First-principles data

At the vdW-DF-cx level, MgGa (space group C2/m) shows a cell volume per atom of 19.7 Å³/atom. When MgGa (I41/a) is measured, the volume is 19.16 Å³/atom (diffraction).
According to SevenNet-0+D3(BJ) (machine-learned potential), Bi2Si3S9 (space group P6_3/m, No. 176) has a formation enthalpy of -0.55 eV per atom.